Calculated properties

According to r²SCAN, a sheet of 3R-MoSSe (R3m) (2 layers) has a computed band gap of 0.9 eV. When MoSSe (P3m1) is measured, the optical gap is 1.68 eV (film, 1 layer, photoluminescence).